Crystal  Symmetry  System  measured  Method  Remark  Result
Al$_3$As$_7$Ga$_4$  Cm, no. 8  -  -  LDA  -  mean atomic volume 22.4 Å³ per atom
O$_4$SnZr  P$\bar{4}$m2, no. 115  -  -  SevenNet-l3i5 (machine-learned potential)  -  mean atomic volume 11.9 Å³ per atom
Al$_6$Cd$_4$O$_{12}$S  I$\bar{4}$3m, no. 217  -1% uniaxial strain parallel to [111]  -  PBE  -  conduction-band effective mass 0.38 m_0
AlGa$_2$In$_3$Se$_6$  -  two-dimensional (2D) nanosheet, biaxially strained in plane by +1.2%  -  HSE06@PBE  -  calculated E$_g$^dir 2.427 eV
Ge$_5$N$_8$Si  Pm, no. 6  biaxial ε$_∥$ = -1.2%, (001) plane  -  LDA  doubtful  direction-averaged hole mass m$_h$ (harmonic mean) 8.873 m_0
AsSb$_3$  R$\bar{3}$m, no. 166  biaxially strained by +3% in the (0001) plane, cell otherwise fixed  -  LDA  -  energy relative to the unstrained structure 20.23 meV per atom; average of the two in-plane principal stresses (tension taken as positive) 3.714 GPa
Pb$_4$SSe$_3$  Pmm2, no. 25  -  -  PBE  -  calculated VBM–CBM gap 0.21 eV
RhCoAl2  C2/m  -  -  PBEsol  not the ground state  formation energy -0.47 eV per atom
CoMnNi$_5$Pt  Pmmm, no. 47  biaxial ε$_∥$ = -1.5%, (001) plane  -  PBE  -  mean atomic volume 11.6 Å³ per atom
C$_2$SiTi  P6$_3$mc, no. 186  -  -  r²SCAN  doubtful: it includes the strain energy of another functional's geometry  energy difference ΔE with respect to the P3m1 arrangement having 25% dissimilar-atom pairs 52.37 meV per atom
antimony(III) sulfide  -  two-dimensional (2D) nanosheet  -  PBE  -  ionisation energy 6.11 eV
Ga$_2$Ge$_2$Te$_5$  P$\bar{3}$m1, no. 164  biaxially strained by +2% in the (0001) plane, cell otherwise fixed  -  LDA  doubtful  electronic DOS in a window of about ±0.2 eV centered on the Fermi energy 0.373 states/eV per atom; energy relative to the unstrained structure 7.012 meV per atom
Pb3GeSe4  Pm-3m  -  -  PBEsol  -  K$_0$ 58 GPa
Mo$_2$Si$_2$Zr  I4/mmm, no. 139  -  -  PBEsol  -  mean atomic volume 16.2 Å³ per atom
O$_9$TeW$_2$  P4/mmm, no. 123  -  -  PET-OMat-S (machine-learned potential)  -  elastic constant C$_{44}$ 73.01 GPa; VRH Poisson's ratio 0.220; aggregate compressional wave velocity V$_P$ 7.639 km/s; transverse elastic wave velocity in the polycrystal 4.574 km/s; θ$_D$ from elastic constants 621.8 K
AlInN$_2$  P4/mmm, no. 123  -  -  PBEsol  -  lowest ω$_{opt}$(Γ) (< 0 if imaginary) -109.9 cm-1
Al$_5$As$_2$P$_3$  R3m, no. 160  -1% uniaxial strain parallel to [0001]  -  PBE  -  unit-cell edge length a 3.964 angstrom; unit cell dimension c 47.97 angstrom; mass per unit volume 2.882 g/cm^3; average nearest-neighbor distance 2.398 angstrom; minimum distance from As to its nearest neighbors 2.442 angstrom; d$_{max}$ from As to its first coordination shell 2.462 angstrom
CdZnSSe  P3m1  +2.4% uniaxial strain along [0001]  -  PET-OMAD-S (machine-learned potential)  -  energy relative to the unstrained structure 3.770 meV per atom; axial stress under uniaxial loading (tensile positive) 2.194 GPa
AlGaInN$_3$  P3m1, no. 156  -  -  PBEsol  -  mean atomic volume 12.4 Å³ per atom
tetragonal strontium titanium oxide  I4/mcm, no. 140  +2% uniaxial strain parallel to [001]  unstrained SrTiO3 (I4/mcm): volume = 11.84 Å³/atom (diffraction)  r²SCAN  -  mean atomic volume 12.0 Å³ per atom
tantalum(V) oxide  Cmmm, no. 65  biaxial ε$_∥$ = +0.75%, (001) plane  unstrained Ta2O5 (Pmmm): volume = 12.73 Å³/atom (diffraction)  revPBE  -  mean atomic volume 14.5 Å³ per atom
BBi$_2$Ga  P3m1, no. 156  biaxial ε$_∥$ = -0.8%, (0001) plane  -  PBE  -  lattice strain perpendicular to the (0001) planes 0.466 %
beta-silicon nitride  -  biaxial ε$_∥$ = +1%, (10$\bar{1}$0) plane  Si3N4 (amorphous): electron mass = 0.5 m_e (film, approximate value)  PW91  -  conduction-band effective mass 0.49 m_0
Mo$_2$S$_3$Se  -  two-dimensional (2D) nanosheet, biaxially strained in plane by -0.5%  -  Stillinger-Weber (force field)  -  energy relative to the unstrained structure 0.590 meV per atom; mean in-plane stress (σ$_{xx}$ + σ$_{yy}$)/2 (negative in compression) -0.664 N/m